## tetragonal copper(II) phosphide (Cu₃P₂) (space group P4̄m2, tetragonal)
DFT (PBEsol) results
theoretical Eg: 0.00 eV

## HfTaC2 (space group R-3m)
rev-vdW-DF2 results
theoretical Eg: 0.00 eV

## orthorhombic yttrium sulfide (Y₂S₃) (space group Fddd, orthorhombic), on the lattice of Sc2S3
DFT (PBEsol) results
theoretical Eg: 0.63 eV
measured: unstrained Y2S3 (monoclinic, P21/m): band gap = 2.58 eV

## rhombohedral CsNa₂ScCl₆ (space group R3, rhombohedral)
r2SCAN meta-GGA results
theoretical Eg: 4.43 eV

## Ga5Sb3N6As2 (space group P3m1)
HSE06 hybrid DFT results
theoretical Eg: 0.00 eV

## perovskite KZnF3 (space group Pm-3m)
HSE06 hybrid DFT results
theoretical Eg: 6.25 eV

## monoclinic Ba₂SrMg₂Sb₄ (space group C2/m, monoclinic), on the lattice of Ba2SrMg2As4
rVV10 results
theoretical Eg: 0.00 eV

## SbN9 (space group R-3), at 4 GPa
ωB97X results
theoretical Eg: 7.55 eV

## Sc3Pb (space group Pm-3m)
r2SCAN+SOC results
theoretical Eg: 0.00 eV

## rhombohedral AuYTe₂ (space group R3m, rhombohedral), on the lattice of AgYTe2
r2SCAN+D3(BJ) results
theoretical Eg: 0.00 eV

## tetragonal YCu₅Te (space group P4/mmm, tetragonal)
HISS results
theoretical Eg: 0.00 eV

## tetradymite-type Sb₂SeTe₂ (space group R3̄m, rhombohedral)
HSE06+D3(BJ) results
remark: doubtful: the gap is so narrow that the bands may be crossed or inverted
theoretical Eg: 0.06 eV
measured: band gap = 0.34 eV (296 K, optical transmission)

## orthorhombic TiMoPtAl₅ (space group Pmm2, orthorhombic)
r2SCAN meta-GGA results
theoretical Eg: 0.00 eV

## orthorhombic NbTi₂Mo₃ (space group Amm2, orthorhombic)
HISS results
theoretical Eg: 0.00 eV

## monoclinic BSH (space group P2₁/m, monoclinic)
DD-PBE0 results
theoretical Eg: 5.23 eV

## NaTaF6 (space group Fm-3m)
DFT-LDA results
theoretical Eg: 6.52 eV

## NbCoSi (space group F-43m)
DFT-LDA results
theoretical Eg: 0.82 eV

## BaAg2SiSe4 (space group I-42m), +1.5% biaxial strain in the (001) plane
HISS results
theoretical Eg: 1.56 eV
measured: unstrained BaAg2SiSe4 (tetragonal, I-42m): band gap = 1.83 eV

## orthorhombic Sr₂CuZn (space group Amm2, orthorhombic), on the lattice of Sr2IrZn
vdW-DF2 results
theoretical Eg: 0.00 eV

## trigonal Ti₃TaZn₂ (space group P3̄m1, trigonal), on the lattice of Ti3TaSn2
r2SCAN+SOC results
theoretical Eg: 0.00 eV

## Fr2Mn2BrCl5 (space group Amm2), +2.4% uniaxial strain along [100], other dimensions held
r2SCAN meta-GGA results
remark: not the ground state
theoretical Eg: 2.61 eV

## trigonal MgCdZnO₃ (space group P3m1, trigonal), +1.5% uniaxial strain along [1-100], other dimensions held
DD-r2SCANH results
theoretical Eg: 2.27 eV

## Sr2ZnO2Br2 (space group C2/m)
HSE06 hybrid DFT results
theoretical Eg: 5.09 eV

## zinc-blende mercury telluride, at 4 GPa
BLYP results
theoretical Eg: 0.00 eV
measured: HgTe (zincblende, F-43m) at ambient pressure: band gap = 0.0 eV (298 K, zero-gap, direct)

## trigonal InSiS₃ (space group P3̄1m, trigonal), +1% biaxial strain in the (0001) plane, other dimensions held
vdW-DF3-opt2 results
theoretical Eg: 0.93 eV

## tetragonal InAl₂P₂As (space group I4̄m2, tetragonal), -2.4% uniaxial strain along [110]
HSE06 hybrid DFT results
theoretical Eg: 1.97 eV

## orthorhombic InGaV₂As₄ (space group Amm2, orthorhombic)
HSE06 hybrid DFT results
remark: doubtful
theoretical Eg: 0.80 eV

## cubic Cs₂NaIrCl₆ (space group Fm3̄m, cubic)
r2SCANh results
theoretical Eg: 2.82 eV

## tetragonal Ti₂ZrNi₄Sb₄ (space group I4̄2m, tetragonal), +4.5% shear strain between [100] and [001]
DD-r2SCANH+SOC results
theoretical Eg: 0.90 eV

## trigonal SnSi₂CGe₂ (space group P3m1, trigonal)
HISS+SOC results
theoretical Eg: 0.26 eV

## pyrite-type GeN₂, at 5 GPa
HSE06 hybrid DFT results
theoretical Eg: 4.06 eV

## tetragonal LiZn₂GaPb (space group I4̄m2, tetragonal), on the lattice of LiZn2GaAl
r2SCAN+SOC results
theoretical Eg: 0.00 eV